| crystal | space group | case | measured | functional | remark | result |
|---|---|---|---|---|---|---|
| Pd$_{3}$Pt$_{3}$Ga$_{2}$ | Fmmm | - | - | MACE-MPA-0 (machine-learned potential) | - | K$_{0}$ 169 GPa |
| FePt (iron platinum) | - | slab cut parallel to the (110) plane, about 8 Å thick, with Mn for the outermost Fe | - | GGA-PBEsol | - | average nearest-neighbour interatomic distance 2.645 Å; thickness between the outermost atoms 5.932 Å; shortest interatomic distance between a substituted site and the remainder of the film 2.660 Å |
| CoPtNi | P4/nmm | - | - | GGA-PBEsol | - | density of states N(E) averaged over approximately E$_{F}$ ± 0.2 eV 1.236 states/eV per atom; near-E$_{F}$ spin polarization -63.46 %; largest local spin magnetic moment μ$_{spin}$ 1.748 μB |
| quartz-type germanium(IV) oxide | - | - | band gap = 6.6 eV (hexagonal, quartz type) | GGA-PBEsol | - | calculated minimum direct band gap 3.428 eV |
| CuIn$_{2}$PS$_{2}$ | I-4m2 | (100) facet, 4.0 Å film | - | HSE | - | E$_{vac}$ − E$_{CBM}$ 3.83 eV |
| LaCuOSe (lanthanum copper oxyselenide) | P4/nmm | (100) facet, 6.1 Å film | - | PBE+D3 | - | γ$_{surf}$ 1.03 J/m^2 |
| CuPt-ordered InAs$_{0.5}$Sb$_{0.5}$ | - | - | - | PBE+D3(BJ) | doubtful: it includes the strain energy of another functional's geometry | ΔE$_{f}$ -0.07 eV atom⁻¹ |
| greenockite (cadmium monosulfide) | - | (10-10) facet, 7.3 Å film | bulk CdS (P63mc): band gap = 2.4 eV (bulk) | PBE+D3 | - | calculated minimum direct band gap 1.591 eV |
| ferroelectric LiNbO3 | R3c | - | shear modulus = 68 GPa, Young's modulus = 170 GPa, C11 = 203 GPa (trigonal, 298 K), C12 = 54.7 GPa (trigonal ferroelectric, point group 3m, single crystal, 298 K, impedance spectroscopy resonance), C13 = 75.2 GPa (single crystal), C33 = 245 GPa (single crystal) | GGA-PBEsol | - | G$_{VRH}$ 67.20 GPa; Young's modulus E in the Hill approximation 169.0 GPa; C11 202.4 GPa; C12 61.26 GPa; C13 71.52 GPa; C33 237.2 GPa |
| rock-salt lithium chloride | - | Mg-for-Li substitution, 1 in 16 | - | GGA-PBEsol | - | substitution energy E$_{sub}$ 3.18 eV |
| Sc$_{3}$InAlN$_{5}$ | I4mm | (110) facet, 6.6 Å film | - | DFT-LDA | - | average nearest-neighbour interatomic distance 2.095 Å; distance between the top and bottom atomic planes of the slab 4.622 Å; minimum distance between any two atoms 1.919 Å |
| Sb$_{2}$Te$_{3}$ (diantimony tritelluride) | R-3m | - | formation enthalpy = -56.5 kJ/mol (rhombohedral, 298 K) | MACE-MPA-0+D3(BJ) (machine-learned potential) | - | ΔE$_{f}$ -0.14 eV atom⁻¹ |
| TaNb2Si6 | C222 | - | - | GGA-PBE | - | average distance between Nb and its 10 nearest neighbours 2.715 Å |
| Pb8SSe3Te4 | C2/m | neutral Te vacancy (site 1 of 2), 32-atom cell | - | GGA-PBEsol | - | average outward displacement of the defect's nearest neighbors -0.122 Å; max. displacement of host atoms 0.174 Å |
| zinc-blende cadmium(II) selenide | - | (110) facet, 8.8 Å film | - | MACE-MPA-0+D3(BJ) (machine-learned potential) | - | γ$_{surf}$ 0.44 J/m^2 |
| GeHf$_{3}$Sn$_{2}$N$_{8}$ | Pm | - | - | r²SCAN | - | electron effective mass m* 0.34 mₑ |
| WSi$_{2}$ (tungsten silicide) | - | slab cut parallel to the (0001) plane, about 9 Å thick, with As for the outermost Si | - | GGA-PBEsol | - | calculated E$_{g}$ 0.00 eV |
| MoSeTe | - | sheet | - | GLLB-SC | - | calculated E$_{g}$ 1.79 eV |
| ordered Ga$_{0.5}$Al$_{0.5}$P | P-4m2 | - | - | r²SCAN | - | K$_{0}$ 89 GPa |
| CuAl$_{3}$ | R-3m | (11-20) facet, 4.3 Å film | - | GGA-PBE | - | average nearest-neighbour interatomic distance 2.648 Å; distance between the top and bottom atomic planes of the slab 2.930 Å; minimum distance between any two atoms 2.514 Å |
| AuNiO$_{2}$ | P6$_{3}$/mmc | - | - | GGA-PBEsol | - | a-axis lattice constant 2.924 Å; c lattice constant 12.05 Å |
| ordered Sc$_{0.6}$In$_{0.4}$N | R-3m | neutral In vacancy defect, 30-atom cell, from the pure elements | - | PET-OMat-S (machine-learned potential) | - | ΔE$_{f}$ 4.38 eV |
| PtCo$_{2}$Si$_{6}$ | Immm | (001) facet, 5.8 Å film | - | GGA-PBE | - | average nearest-neighbour interatomic distance 2.295 Å; distance between the top and bottom atomic planes of the slab 3.897 Å; minimum distance between any two atoms 2.258 Å |
| TiO$_{2}$ (titanium(IV) oxide) | Pnma | (010) facet, 7.5 Å film | TiO2 (rutile, P42/mnm): mean surface energy = 2.2 J/m² (surface enthalpy) | GGA-PBEsol | - | γ$_{surf}$ 0.44 J/m^2 |